Simulation summary

Calculations on Al₂CaN₄Si [Pmn2₁] with r²SCAN yield a bulk/shear modulus ratio of 1.90, a longitudinal acoustic velocity of 9.71 km/s, a transverse elastic wave velocity v_t of 5.40 km/s, a mean acoustic wave velocity of 6.01 km/s, a Debye temperature T_D of 795 K and a glass limit of κ_lat of 2.2 W/(m K).

Calculations on IrRuY₂Zn [Imm2] with r²SCAN (remark: metallic, and in good metals electrons carry most of the heat) yield a bulk/shear modulus ratio of 2.99, a longitudinal acoustic velocity of 4.36 km/s, a transverse elastic wave velocity v_t of 2.10 km/s, a mean acoustic wave velocity of 2.36 km/s, a Debye temperature T_D of 259 K and a glass limit of κ_lat of 0.65 W/(m K).

With r²SCAN, we obtain for Sm2CoGa8 [P4/mmm] (remark: metallic, and in good metals electrons carry most of the heat) a bulk/shear modulus ratio of 1.57, a longitudinal acoustic velocity of 4.50 km/s, a transverse elastic wave velocity v_t of 2.64 km/s, a mean acoustic wave velocity of 2.93 km/s, a Debye temperature T_D of 331 K and a glass limit of κ_lat of 0.78 W/(m K).

Calculations on SrMg8Pd4 [I4/mmm] with r²SCAN (remark: metallic, and in good metals electrons carry most of the heat) yield a bulk/shear modulus ratio of 2.68, a longitudinal acoustic velocity of 4.65 km/s, a transverse elastic wave velocity v_t of 2.32 km/s, a mean acoustic wave velocity of 2.60 km/s, a Debye temperature T_D of 287 K and a glass limit of κ_lat of 0.71 W/(m K).

With r²SCAN, we obtain for Ag₆GaIn [P4/mmm] (remark: metallic, and in good metals electrons carry most of the heat) a bulk/shear modulus ratio of 4.38, a longitudinal acoustic velocity of 3.55 km/s, a transverse elastic wave velocity v_t of 1.48 km/s, a mean acoustic wave velocity of 1.68 km/s, a Debye temperature T_D of 192 K and a glass limit of κ_lat of 0.53 W/(m K).

With r2SCAN+U, we obtain for Mn₃O₆Sn [Pc] a bulk/shear modulus ratio of 2.01, a longitudinal acoustic velocity of 6.57 km/s, a transverse elastic wave velocity v_t of 3.59 km/s, a mean acoustic wave velocity of 4.01 km/s, a Debye temperature T_D of 538 K and a glass limit of κ_lat of 1.6 W/(m K).

With r²SCAN, we obtain for Ca₂CoPt₃Si₄ [P4̄m2] (remark: metallic, and in good metals electrons carry most of the heat) a bulk/shear modulus ratio of 2.53, a longitudinal acoustic velocity of 4.93 km/s, a transverse elastic wave velocity v_t of 2.51 km/s, a mean acoustic wave velocity of 2.81 km/s, a Debye temperature T_D of 326 K and a glass limit of κ_lat of 0.84 W/(m K).

With r²SCAN, we obtain for N₄OSc₅ [Immm] (remark: metallic, and in good metals electrons carry most of the heat) a bulk/shear modulus ratio of 1.29, a longitudinal acoustic velocity of 9.85 km/s, a transverse elastic wave velocity v_t of 6.08 km/s, a mean acoustic wave velocity of 6.71 km/s, a Debye temperature T_D of 890 K and a glass limit of κ_lat of 2.4 W/(m K).

With r2SCAN+rVV10, we obtain for AsCdPSn [R3m] (remark: metallic, and in good metals electrons carry most of the heat) a bulk/shear modulus ratio of 2.48, a longitudinal acoustic velocity of 4.12 km/s, a transverse elastic wave velocity v_t of 2.11 km/s, a mean acoustic wave velocity of 2.36 km/s, a Debye temperature T_D of 235 K and a glass limit of κ_lat of 0.52 W/(m K).

Calculations on rock-salt tin antimonide [Fm3̄m] with r2SCAN+rVV10 (remark: metallic, and in good metals electrons carry most of the heat) yield a bulk/shear modulus ratio of 1.83, a longitudinal acoustic velocity of 3.88 km/s, a transverse elastic wave velocity v_t of 2.18 km/s, a mean acoustic wave velocity of 2.43 km/s, a Debye temperature T_D of 237 K and a glass limit of κ_lat of 0.49 W/(m K). Experiment gives SnSb (rhombohedral, incommensurately modulated superlattice, R-3m) a Debye temperature of 208 K (calorimetric, specific heat).

With r2SCAN+U, we obtain for Ca₆Co₃FeO₁₂ [C2] a bulk/shear modulus ratio of 1.87, a longitudinal acoustic velocity of 7.44 km/s, a transverse elastic wave velocity v_t of 4.16 km/s, a mean acoustic wave velocity of 4.63 km/s, a Debye temperature T_D of 616 K and a glass limit of κ_lat of 1.8 W/(m K).

Calculations on Ni7Pd [P-6m2] with r²SCAN (remark: metallic, and in good metals electrons carry most of the heat) yield a bulk/shear modulus ratio of 2.55, a longitudinal acoustic velocity of 5.71 km/s, a transverse elastic wave velocity v_t of 2.89 km/s, a mean acoustic wave velocity of 3.24 km/s, a Debye temperature T_D of 432 K and a glass limit of κ_lat of 1.3 W/(m K).

Calculations on AlF₅In₂ [I4mm] with r2SCAN+rVV10 yield a bulk/shear modulus ratio of 6.35, a longitudinal acoustic velocity of 2.23 km/s, a transverse elastic wave velocity v_t of 0.81 km/s, a mean acoustic wave velocity of 0.92 km/s, a Debye temperature T_D of 103 K and a glass limit of κ_lat of 0.30 W/(m K).

Calculations on Sb₄Y₃Zr [Cmmm] with r2SCAN+rVV10 (remark: metallic, and in good metals electrons carry most of the heat) yield a bulk/shear modulus ratio of 1.65, a longitudinal acoustic velocity of 4.62 km/s, a transverse elastic wave velocity v_t of 2.67 km/s, a mean acoustic wave velocity of 2.97 km/s, a Debye temperature T_D of 291 K and a glass limit of κ_lat of 0.60 W/(m K).

With r²SCAN, we obtain for Co₃MgNb₂Sb₃ [Cc] a bulk/shear modulus ratio of 1.71, a longitudinal acoustic velocity of 5.73 km/s, a transverse elastic wave velocity v_t of 3.28 km/s, a mean acoustic wave velocity of 3.65 km/s, a Debye temperature T_D of 419 K and a glass limit of κ_lat of 1.0 W/(m K).

Calculations on C₃Cu₂S₃ [P1̄] with r²SCAN (remark: metallic, and in good metals electrons carry most of the heat) yield a bulk/shear modulus ratio of 2.52, a longitudinal acoustic velocity of 5.09 km/s, a transverse elastic wave velocity v_t of 2.59 km/s, a mean acoustic wave velocity of 2.90 km/s, a Debye temperature T_D of 353 K and a glass limit of κ_lat of 0.95 W/(m K).

With r2SCAN+U, we obtain for MgV2O4 [Cm] a bulk/shear modulus ratio of 2.63, a longitudinal acoustic velocity of 8.01 km/s, a transverse elastic wave velocity v_t of 4.03 km/s, a mean acoustic wave velocity of 4.52 km/s, a Debye temperature T_D of 611 K and a glass limit of κ_lat of 1.8 W/(m K).

With r2SCAN+U, we obtain for AsIrNiO₆ [P3̄1c] a bulk/shear modulus ratio of 1.99, a longitudinal acoustic velocity of 6.03 km/s, a transverse elastic wave velocity v_t of 3.31 km/s, a mean acoustic wave velocity of 3.69 km/s, a Debye temperature T_D of 505 K and a glass limit of κ_lat of 1.5 W/(m K).

With r²SCAN, we obtain for MgPt₅Ta₄ [P4/mmm] (remark: metallic, and in good metals electrons carry most of the heat) a bulk/shear modulus ratio of 1.96, a longitudinal acoustic velocity of 4.61 km/s, a transverse elastic wave velocity v_t of 2.54 km/s, a mean acoustic wave velocity of 2.83 km/s, a Debye temperature T_D of 335 K and a glass limit of κ_lat of 0.85 W/(m K).

With r²SCAN, we obtain for Al₂InLa₂ [P4/mbm] (remark: metallic, and in good metals electrons carry most of the heat) a bulk/shear modulus ratio of 2.12, a longitudinal acoustic velocity of 4.00 km/s, a transverse elastic wave velocity v_t of 2.15 km/s, a mean acoustic wave velocity of 2.40 km/s, a Debye temperature T_D of 237 K and a glass limit of κ_lat of 0.51 W/(m K).

With r2SCAN+rVV10, we obtain for C₁₂H₁₃N₃O₄ [Cc] a bulk/shear modulus ratio of 3.01, a longitudinal acoustic velocity of 3.90 km/s, a transverse elastic wave velocity v_t of 1.87 km/s, a mean acoustic wave velocity of 2.11 km/s, a Debye temperature T_D of 299 K and a glass limit of κ_lat of 0.97 W/(m K).

Calculations on Cu₄Ge₂Mn₃ [P6̄2m] with r²SCAN (remark: metallic, and in good metals electrons carry most of the heat) yield a bulk/shear modulus ratio of 2.07, a longitudinal acoustic velocity of 4.95 km/s, a transverse elastic wave velocity v_t of 2.68 km/s, a mean acoustic wave velocity of 2.99 km/s, a Debye temperature T_D of 376 K and a glass limit of κ_lat of 1.0 W/(m K).

With r²SCAN, we obtain for YMgAu4Ga2 [R-3m] (remark: metallic, and in good metals electrons carry most of the heat) a bulk/shear modulus ratio of 4.03, a longitudinal acoustic velocity of 3.33 km/s, a transverse elastic wave velocity v_t of 1.44 km/s, a mean acoustic wave velocity of 1.63 km/s, a Debye temperature T_D of 182 K and a glass limit of κ_lat of 0.49 W/(m K).

Calculations on Al₃CrHf₂ [P6₃/mmc] with r²SCAN (remark: metallic, and in good metals electrons carry most of the heat) yield a bulk/shear modulus ratio of 1.26, a longitudinal acoustic velocity of 5.67 km/s, a transverse elastic wave velocity v_t of 3.52 km/s, a mean acoustic wave velocity of 3.88 km/s, a Debye temperature T_D of 448 K and a glass limit of κ_lat of 1.1 W/(m K).

Calculations on CaAg6Sn2 [P4/mmm] with r²SCAN (remark: metallic, and in good metals electrons carry most of the heat) yield a bulk/shear modulus ratio of 4.33, a longitudinal acoustic velocity of 3.39 km/s, a transverse elastic wave velocity v_t of 1.43 km/s, a mean acoustic wave velocity of 1.61 km/s, a Debye temperature T_D of 173 K and a glass limit of κ_lat of 0.45 W/(m K).

Calculations on C₇H₆Cl₂N₂S [P1̄] with r2SCAN+rVV10 yield a bulk/shear modulus ratio of 1.90, a longitudinal acoustic velocity of 3.68 km/s, a transverse elastic wave velocity v_t of 2.04 km/s, a mean acoustic wave velocity of 2.28 km/s, a Debye temperature T_D of 297 K and a glass limit of κ_lat of 0.83 W/(m K).

Calculations on NaSr3RuO6 [R-3c] with r²SCAN yield a bulk/shear modulus ratio of 1.73, a longitudinal acoustic velocity of 5.96 km/s, a transverse elastic wave velocity v_t of 3.40 km/s, a mean acoustic wave velocity of 3.78 km/s, a Debye temperature T_D of 467 K and a glass limit of κ_lat of 1.2 W/(m K).

With r²SCAN, we obtain for PtRhSn₂ [P3̄m1] (remark: metallic, and in good metals electrons carry most of the heat) a bulk/shear modulus ratio of 2.90, a longitudinal acoustic velocity of 4.36 km/s, a transverse elastic wave velocity v_t of 2.12 km/s, a mean acoustic wave velocity of 2.38 km/s, a Debye temperature T_D of 263 K and a glass limit of κ_lat of 0.66 W/(m K).

Calculations on B₂LaMn₂ [I4/mmm] with r²SCAN (remark: metallic, and in good metals electrons carry most of the heat) yield a bulk/shear modulus ratio of 1.90, a longitudinal acoustic velocity of 5.65 km/s, a transverse elastic wave velocity v_t of 3.14 km/s, a mean acoustic wave velocity of 3.50 km/s, a Debye temperature T_D of 427 K and a glass limit of κ_lat of 1.1 W/(m K).

Calculations on TiOF2 [C2221] with r2SCAN+rVV10 yield a bulk/shear modulus ratio of 1.56, a longitudinal acoustic velocity of 5.69 km/s, a transverse elastic wave velocity v_t of 3.34 km/s, a mean acoustic wave velocity of 3.71 km/s, a Debye temperature T_D of 481 K and a glass limit of κ_lat of 1.3 W/(m K).

With r²SCAN, we obtain for Al₂Cu₂Zr [P4/nmm] (remark: metallic, and in good metals electrons carry most of the heat) a bulk/shear modulus ratio of 2.57, a longitudinal acoustic velocity of 5.78 km/s, a transverse elastic wave velocity v_t of 2.92 km/s, a mean acoustic wave velocity of 3.28 km/s, a Debye temperature T_D of 391 K and a glass limit of κ_lat of 1.0 W/(m K).

With r²SCAN, we obtain for AlFe₆Ga₂ [C2/m] (remark: metallic, and in good metals electrons carry most of the heat) a bulk/shear modulus ratio of 2.74, a longitudinal acoustic velocity of 5.60 km/s, a transverse elastic wave velocity v_t of 2.78 km/s, a mean acoustic wave velocity of 3.12 km/s, a Debye temperature T_D of 400 K and a glass limit of κ_lat of 1.2 W/(m K).